According to SevenNet-0 (machine-learned potential), MgBeSn2P2As2 [P1] has a volume of 24.1 A^3/atom. According to r²SCAN, monoclinic WO3 [P2_1/c, no. 14] (at 5 GPa) has a volume of 12.1 A^3/atom. Experiment gives WO3 (P21/c) at ambient pressure a volume of 13.24 Å³/atom (diffraction). At the MACE-MPA-0 (machine-learned potential) level, MgZn2O3 [Immm] shows a volume of 11.0 A^3/atom. According to HSEsol, PbBeSnTe3 [Imm2] has a volume of 27.9 A^3/atom. According to r2SCAN+rVV10, intermetallic ScMnFeCo3 [R3m, no. 160] has a volume of 13.0 A^3/atom. At the EAM (force field) level, intermetallic Co9Cu2Pd [Immm, no. 71] shows a volume of 11.6 A^3/atom. According to r²SCAN, Mg2Hg4SeS5 [Cm, no. 8] has a volume of 25.4 A^3/atom. At the GGA-PBEsol level, Lu2O2S [P-3m1, no. 164] shows a volume of 15.1 A^3/atom. According to HISS+SOC, Pb4SSe2Te [P2/m, no. 10] has a volume of 29.1 A^3/atom. At the GGA-PBEsol level, ZrSi2 [Cmcm] (+3% uniaxial strain along [100]) shows a volume of 16.5 A^3/atom. In the lab, unstrained ZrSi2 (Cmcm) shows a volume of 16.79 Å³/atom (diffraction). According to GGA-PBEsol, La2Al2S [R-3m] has a volume of 24.6 A^3/atom. According to optPBE-vdW, intermetallic NbAgCo4 [F-43m, no. 216] has a volume of 12.8 A^3/atom. At the r²SCAN level, BaMgS2O8 [P-3m1, no. 164] shows a volume of 14.0 A^3/atom. At the vdW-DF3-opt1 level, Ta2Nb2CN [P3m1, no. 156] (+2% biaxial strain in the (11-20) plane) shows a volume of 14.0 A^3/atom. According to PBEsol+U, the chromium aluminum chloride CrAlCl6 [R-3, no. 148] has a volume of 20.0 A^3/atom. At the r²SCAN level, intermetallic Ag8CuNi [Cmmm, no. 65] (+3% biaxial strain in the (001) plane) shows a volume of 16.2 A^3/atom. At the GGA-PBEsol level, Cd2ZnTe3 [P3m1] (+0.5% biaxial strain in the (0001) plane) shows a volume of 32.2 A^3/atom. At the GGA-PBEsol level, Sn5GeSi4 [Imm2, no. 44] shows a volume of 27.1 A^3/atom. At the HSE level, Si4C3Ge [Pmm2, no. 25] (at 3 GPa) shows a volume of 12.1 A^3/atom. According to r2SCAN+D3(BJ), NaBVO4 [I-4, no. 82] has a volume of 12.0 A^3/atom. At the mBEEF level, intermetallic TiMo3 [Immm, no. 71] shows a volume of 15.4 A^3/atom. According to r2SCAN+D3(BJ), cubic perovskite CsCaBr3 [Pm-3m, no. 221] has a volume of 36.6 A^3/atom. According to SevenNet-0 (machine-learned potential), MgMoN2 [P63/mmc] has a volume of 9.9 A^3/atom. Measurements on it find a volume of 9.68 Å³/atom (298 K, diffraction). According to PBEsol+D3, NaC2Se2 [C2/m, no. 12] has a volume of 23.3 A^3/atom. According to r2SCAN+SOC, Hg3ZnSeTe3 [Pmm2, no. 25] has a volume of 31.9 A^3/atom. At the r²SCAN level, Tl2ZrCl4Br2 [C2/m, no. 12] shows a volume of 30.4 A^3/atom. At the BLYP level, Mg3Zr [Cmmm] shows a volume of 23.0 A^3/atom. According to GGA-PBEsol, In2Al4AsPSb4 [Cm, no. 8] has a volume of 28.2 A^3/atom. According to GGA-PBEsol, Ba2H2AtCl [P4mm, no. 99] has a volume of 26.9 A^3/atom. At the rSCAN level, KCdCl2Br [P4/mmm, no. 123] shows a volume of 29.6 A^3/atom. According to r²SCAN, Ti6CoSe2 [P-62m] has a volume of 15.4 A^3/atom. At the MS-PBEl level, the potassium lutetium fluoride KLu2F7 [Cmmm, no. 65] shows a volume of 16.8 A^3/atom.